crystal & symmetry & case & experiment & method & ΔE_f [eV per atom] \\
\hline
NaLuMo2O8 & P2 & - & - & DFT (r2SCAN) & -2.5 \\
MnCa2SbO6 & P-1, triclinic & - & - & r²SCAN+U & -2.5 \\
Tm3O6B & R-3, rhombohedral & - & - & DFT-PBE & -3.3 \\
Ni3CoSc2Si4 & P-4m2, tetragonal & - & - & DFT (r2SCAN) & -0.8 \\
Sr2TiO4 & Pnma & - & Sr2TiO4 (I4/mmm): formation enthalpy = -2288 kJ/mol (298 K, Kubaschewski's thermochemical tables) & r²SCANh & -3.3 \\
MnRuSi & P-62m & - & - & DFT (r2SCAN) & -0.6 \\
(SBrF2)(BF4) & Pnma & - & - & r²SCAN+D4 & -2.1 \\
PdRhEu2 & Amm2, orthorhombic & - & - & DFT (r2SCAN) & -0.5 \\
YGeTe & P4/nmm, tetragonal & - & - & DFT (r2SCAN) & -1.0 \\
D019 SnNi3 & - & - & formation enthalpy = -0.243 eV/atom (LT, 298 K) & DFT (r2SCAN) & -0.1 \\
potassium nickel trichloride (KNiCl3) & Pnma, orthorhombic & - & - & r²SCAN+U+rVV10 & -1.5 \\
AuCsSb & Cmcm, orthorhombic & - & - & DFT (r2SCAN) & -0.6 \\
monoclinic rubidium tantalate & C2/m, monoclinic & - & - & DFT (r2SCAN) & -2.9 \\
YAu3 & Pm-3m & - & - & DFT-PBE & -0.6 \\
RuAgF8 & P2/m, monoclinic & - & - & DFT-PBE & -1.3 \\
Ba5I2O12 & R-3m & no spin & Ba5I2O12 (phase not stated): formation enthalpy = -944.7 kcal/mol (298 K) & DFT-PBE & -1.8 \\
VLiRb2S4 & Fddd, orthorhombic & - & - & r²SCAN+rVV10 & -1.4 \\
IrTe3 & R-3c, rhombohedral & - & - & DFT (r2SCAN) & -0.2 \\
NiZr6Te2 & P-62m, hexagonal & - & - & DFT-PBE & -0.6 \\
α-SrCN2 & Pnma & - & SrCN2 (phase not stated): formation enthalpy = -72.5 kcal/mol (298 K) & r²SCAN+rVV10 & -1.0 \\
Cr5O9Cl6 & Pm, monoclinic & - & - & r²SCAN+rVV10 & -1.6 \\
Sn3Ge2O10 & P42/mnm & - & - & DFT (r2SCAN) & -1.8 \\
CaLi2As2 & I4/mmm, tetragonal & - & - & HSEsol & -0.9 \\
HfGdF7 & P21, monoclinic & - & - & DFT (r2SCAN) & -4.2 \\